crystal & symmetry & system & method & remark & cell volume per atom [Å³/atom] & experimental value \\
\hline
Li₂AgIn & F-43m & - & r²SCAN & - & 17.6 & volume = 17.74 Å³/atom (diffraction) \\
MnB₂ & P6/mmm & - & MACE-MPA-0 (machine-learned potential) & not the ground state & 7.1 & volume = 7.93 Å³/atom (diffraction) \\
Ta3Nb2N5 & Amm2 & - & LDA & - & 10.5 & - \\
hexagonal GaP & - & -1% uniaxial strain along [11-20] & GFN1-xTB (tight binding) & - & 22.4 & unstrained GaP (F-43m): volume = 20.24 Å³/atom (diffraction) \\
Sc4InN5 & Immm & +0.8% biaxial strain in the (010) plane & PET-OMat-S (machine-learned potential) & - & 12.0 & - \\
In₂GaAlP₄ & Cm & - & GFN1-xTB (tight binding) & - & 23.8 & - \\
RuRhNi & P3m1 & - & PBE & - & 13.1 & - \\
LaB6 & Pm-3m & - & BLYP & - & 10.5 & volume = 10.26 Å³/atom (diffraction) \\